How well do first-principles methods describe cubic perovskite CdTiO3 (Pm-3m)?

Lattice constant a. Calculations give 3.84 Å with DFT (PBEsol), 3.885 Å with DFT (PBE) and 3.851 Å with r2SCAN meta-GGA. In the lab it is 3.75 Å (diffraction).

Volume. Calculations give 11.78 Å³/atom with MACE-MPA-0 (machine-learned potential), 11.74 Å³/atom with SevenNet-l3i5 (machine-learned potential), 11.33 Å³/atom with DFT (PBEsol), 11.72 Å³/atom with SevenNet-0 (machine-learned potential), 11.42 Å³/atom with r2SCAN meta-GGA, 11.76 Å³/atom with PET-OMat-S (machine-learned potential), 11.73 Å³/atom with DFT (PBE) and 11.02 Å³/atom with DFT-LDA. Experiment gives 10.55 Å³/atom (diffraction).